Calculated properties

MACE-MPA-0 (machine-learned potential) run on Y3ScB8 [P6/mmm] finished: elastic stiffness c44 = 125.6 GPa, maximum zone-centre vibrational frequency of the computational cell = 697.6 cm⁻¹, YB2–ScB2 mixing energy (P6/mmm endmembers as reference) = 27.84 meV/atom, ν_VRH = 0.172, aggregate compressional wave velocity VP = 8.587 km/s, polycrystalline transverse sound velocity = 5.407 km/s
HSE06 run on rutile TiO2, (101) surface plane, d_slab = 5.0 Å finished: computed band gap = 4.01 eV [measured: bulk TiO2 (rutile, P42/mnm): band gap 3.05 eV]
LDA run on CoAl4 [I4/m], (001) surface, 3.8 Å film (remark: doubtful: it includes the strain energy of another functional's geometry) finished: surface formation energy = 1.17 J/m²
HSE06 run on lanthanum yttrium oxide La5YO9 [P3m1, #156] finished: computed max. energy gap near EF = 5.392 eV, computed ε(lowest unoccupied) − ε(highest occupied) = 5.392 eV
HSE06 run on PNbS4 [I-4, #82], (100) surface plane, d_slab = 8.4 Å (remark: doubtful: the cells may differ in a second way, such as a distortion that only some of them made, so their differences needn't come from the stated change) finished: computed band gap = 1.14 eV
LDA run on ordered CdSe0.5S0.25Te0.25 [Pmm2, #25] finished: computed band gap = 0.28 eV
r2SCAN run on 4H-ZnSe finished: cell length a = 4.003 Å, cell length c = 13.11 Å, mass density = 5.270 g/cc, average nearest-neighbor distance ⟨dNN⟩ = 2.452 Å, shortest nearest-neighbor distance = 2.451 Å [measured: ZnSe (zincblende, F-43m): density 5.262 g/cm³]
PBEsol run on HfTiO4 [I-4m2], (100) surface, 5.8 Å film finished: VBM depth below vacuum = 6.66 eV